Calculated properties

Nd2MgNiO6 (P21/c) | r2SCAN+U (remark: 4f levels left out) | theoretical E$_{g}$ (direct): 1.85 eV
Mg6MnS8 (Fm-3m) | hybrid DFT (HSE06) | theoretical E$_{g}$ (direct): 1.65 eV
indium gallium zinc oxide (ZnInGaO$_{4}$) (R3m) | r2SCANh | theoretical E$_{g}$ (direct): 2.73 eV | theoretical electronic band gap E$_{g}$ with SOC included: 2.71 eV | mass per unit volume: 6.45 g/cc | signed distance to the hull of all other phases (positive above): 22 meV/atom; vs experiment: ZnInGaO4 (R-3m): band gap 3.5 eV (single crystal), band gap 3.27 eV (powder, optical gap); ZnInGaO4 (amorphous): density 5.9 g/cm³ (film, X-ray reflectivity)
SrZrTeO$_{6}$ (P312) | hybrid DFT (HSE06) | theoretical E$_{g}$ (direct): 4.62 eV
Cu$_{2}$CdGeTe$_{3}$S (Cm) | r2SCANh | theoretical E$_{g}$ (direct): 0.80 eV | theoretical electronic band gap E$_{g}$ with SOC included: 0.68 eV | mass per unit volume: 5.78 g/cc | signed distance to the hull of all other phases (positive above): 25 meV/atom
Ba2SnTe3 (Pnma) | hybrid DFT (HSE06) | theoretical E$_{g}$ (direct): 1.39 eV
rhombohedral bismuth telluride | r2SCAN+rVV10 | theoretical E$_{g}$ (direct): 0.70 eV; vs experiment: smallest direct gap 0.18 eV
orthorhombic perovskite praseodymium gallate | hybrid DFT (HSE06) (remark: 4f levels left out) | theoretical E$_{g}$ (direct): 5.60 eV
SrZnSbF (P4/nmm) | r2SCAN+rVV10 | theoretical E$_{g}$ (direct): 0.17 eV
brizziite (sodium antimonate) | HSE06+D3 | theoretical E$_{g}$ (direct): 5.15 eV | mass per unit volume: 5.13 g/cc | signed distance to the hull of all other phases (positive above): -75 meV/atom; vs experiment: band gap 3.6 eV (ilmenite), density 4.8 g/cm³ (powder, commercial grade, about 95% pure)
AlS (R3m) | r2SCAN+rVV10 | theoretical E$_{g}$ (direct): 2.84 eV
barium zirconium borate (BaZr(BO$_{3}$)$_{2}$) (R$\bar{3}$c) | hybrid DFT (HSE06) | theoretical E$_{g}$ (direct): 6.15 eV | mass per unit volume: 4.36 g/cc | signed distance to the hull of all other phases (positive above): -26 meV/atom
sodium triniobate (NaNb$_{3}$O$_{8}$) (P2$_{1}$/c) | hybrid DFT (HSE06) | theoretical E$_{g}$ (direct): 4.73 eV | theoretical electronic band gap E$_{g}$ with SOC included: 4.73 eV | mass per unit volume: 4.87 g/cc | signed distance to the hull of all other phases (positive above): -4 meV/atom
orthorhombic Ca2Si (Pnma) | hybrid DFT (HSE06) | theoretical E$_{g}$ (direct): 0.74 eV | mass per unit volume: 2.16 g/cc | signed distance to the hull of all other phases (positive above): -37 meV/atom; vs experiment: band gap 0.9 eV (298 K, from conductivity slope or optical absorption edge, not stated which), density 2.17 g/cm³ (PbCl2 type)
BaIn$_{2}$Te$_{4}$ (Cccm) | hybrid DFT (HSE06) | theoretical E$_{g}$ (direct): 1.90 eV | mass per unit volume: 5.37 g/cc | signed distance to the hull of all other phases (positive above): -55 meV/atom
Bi$_{2}$Ga$_{4}$O$_{9}$ (Pbam) | r2SCANh | theoretical E$_{g}$ (direct): 4.23 eV | theoretical electronic band gap E$_{g}$ with SOC included: 4.04 eV | mass per unit volume: 7.20 g/cc | signed distance to the hull of all other phases (positive above): -23 meV/atom; vs experiment: band gap 2.75 eV (powder)
ordered Mg$_{0.5}$Hg$_{0.25}$Cd$_{0.25}$S (I$\bar{4}$2m) | hybrid DFT (HSE06) | theoretical E$_{g}$ (direct): 2.59 eV | theoretical electronic band gap E$_{g}$ with SOC included: 2.57 eV | mass per unit volume: 4.21 g/cc | signed distance to the hull of all other phases (positive above): 14 meV/atom
ZrGe$_{2}$O$_{6}$ (P4$_{2}$/mnm) | hybrid DFT (HSE06) | theoretical E$_{g}$ (direct): 4.45 eV
MgZrN$_{2}$ (R$\bar{3}$m) | hybrid DFT (HSE06) | theoretical E$_{g}$ (direct): 3.18 eV
manganese antimonate (MnSb$_{2}$O$_{6}$) (P321) | r2SCAN+U | theoretical E$_{g}$ (direct): 1.07 eV; vs experiment: MnSb2O6 (P321): band gap 1.78 eV (nanostructure, photoacoustic spectroscopy)
ZnHPO$_{4}$·H$_{2}$O (P$\bar{1}$) | hybrid DFT (HSE06) | theoretical E$_{g}$ (direct): 6.51 eV
NaCu2NbS4 (Ama2) | hybrid DFT (HSE06) | theoretical E$_{g}$ (direct): 2.72 eV
Cu2MgSiSe4 (Pmn21) | HSE06+D3 | theoretical E$_{g}$ (direct): 2.31 eV | mass per unit volume: 4.84 g/cc | signed distance to the hull of all other phases (positive above): 9 meV/atom; vs experiment: density 4.676 g/cm³ (orthorhombic, single crystal, calculated from X-ray cell)
ThHf$_{2}$N$_{4}$ (Cmcm) | hybrid DFT (HSE06) | theoretical E$_{g}$ (direct): 0.92 eV | theoretical electronic band gap E$_{g}$ with SOC included: 0.43 eV | mass per unit volume: 11.57 g/cc | signed distance to the hull of all other phases (positive above): -34 meV/atom